Calculated properties

Calculations on 3R-CuAlO2 (+0.5% (10-10) biaxial strain) with PBE0 yield a calculated band gap of 4.19 eV.
With r2SCAN+D3(BJ), we obtain for BaInSi2Ge in Imm2, no. 44 (at the lattice parameters of BaInGa2Ge) a calculated band gap of 0.00 eV.
Calculations on Sn7Pb in P-43m, no. 215 with HSE yield a calculated band gap of 0.00 eV.
Calculations on InGaCdO4 in R3m, no. 160 (at the lattice parameters of InGaZnO4) with evGW0@r2SCAN yield a calculated band gap of 2.67 eV.
Calculations on LiGaSSe in I2_12_12_1, no. 24 with r2SCANh yield a calculated band gap of 3.79 eV.
Calculations on ZrAg4 in I4/m with MS0 yield a calculated band gap of 0.00 eV.
Calculations on CaPdAlSi2 in I-4m2, no. 119 with LAK yield a calculated band gap of 0.00 eV.
Calculations on Ti8Fe2ZnCd in I4/mmm (+0.75% uniaxial strain along [001]) with TASK yield a calculated band gap of 0.00 eV.
Calculations on YNiGe2 in R-3m, no. 166 with HSE yield a calculated band gap of 0.00 eV.
Calculations on RbHgInF6 in P312 (on the lattice of RbHgScF6) with r2SCAN+rVV10 yield a calculated band gap of 3.56 eV.
With HSE, we obtain for ordered Mg0.6Hg0.4O in C2/m, no. 12 a calculated band gap of 0.90 eV.
With r2SCAN+D3(BJ)-ATM, we obtain for TiSe2 in I41/amd a calculated band gap of 0.00 eV. When TiSe2 (1T, normal (undistorted) phase, P-3m1) is measured, the band gap is 0.08 eV (single crystal, ARPES).
Calculations on Zn2Al3 in R-3m, no. 166 with HSE yield a calculated band gap of 0.00 eV.
Calculations on TaAlB4 in P6/mmm, no. 191 with rev-vdW-DF2 yield a calculated band gap of 0.00 eV.
Calculations on W3Si4 in I4/mmm, no. 139 with HISS yield a calculated band gap of 0.00 eV.
With HSE12+SOC, we obtain for LaAuZnGa2 in I-4m2, no. 119 a calculated band gap of 0.00 eV.